Simulation summary

When SnSi$_{2}$O$_{6}$ (space group C222) (P2 atomic arrangement with 67% mixed pairs) is calculated with r2SCAN, the volume is 16.3 Å³ per atom.
We ran r2SCAN+D3(BJ)-ATM on C4H12F4O2Se2Sn2 (space group P-1) and found that its volume is 11.9 Å³ per atom.
We ran r2SCAN on Cu9In2Ge (space group P4/mmm) and found that its volume is 13.3 Å³ per atom.
We ran PBEsol on Co2RhNi2Al5 (space group Amm2) (-1% biaxial strain in the (010) plane) and found that its volume is 11.7 Å³ per atom.
When CdS (F-43m) is measured, the volume is 24.81 Å³/atom (diffraction). We ran r2SCANh on rock-salt CdS (space group Fm-3m) and found that its volume is 20.2 Å³ per atom.
We ran PET-MAD-S 1.6 (machine-learned potential) on Sr$_{6}$Pt$_{2}$Au (space group P-31m) ((0001) biaxial strain, ε = +1.2%) and found that its volume is 39.6 Å³ per atom.
We ran PBEsol on Ag$_{6}$SbNbS$_{8}$ (space group P-4m2) and found that its volume is 28.4 Å³ per atom.
We ran PET-OMAD-S (machine-learned potential) on ordered SrMg$_{0.25}$Zn$_{0.75}$ (space group P4/mmm) and found that its volume is 29.5 Å³ per atom.
We ran PBEsol on HfAu$_{2}$ (space group I4/mmm) (under an applied pressure of 9 GPa) and found that its volume is 17.1 Å³ per atom.
We ran r2SCAN+rVV10 on Mn$_{6}$Si (space group R-3m) (remark: doubtful: the run may have ended in a false, metastable or unconverged electronic or spin state) and found that its volume is 14.2 Å³ per atom.
When Pb$_{7}$SnS$_{6}$Se$_{2}$ (space group P2/m) ((100) biaxial strain, ε = +1.5%) is calculated with PBEsol, the volume is 26.5 Å³ per atom.
We ran HSE06 on Sr$_{5}$Bi$_{2}$OSe (space group P4/mmm) and found that its volume is 32.1 Å³ per atom.
We ran PBEsol on Sc3AlN4 (space group P21/m) and found that its volume is 10.5 Å³ per atom.
When Ba2InSbP (space group P21/m) (at 0.5 GPa) is calculated with PBEsol, the volume is 33.9 Å³ per atom.
When LaY$_{5}$Bi$_{6}$ (space group C2/m) is calculated with r2SCAN, the volume is 32.5 Å³ per atom.
When Ti2Au2AlTl (space group P-4m2) is calculated with MS1, the volume is 19.8 Å³ per atom.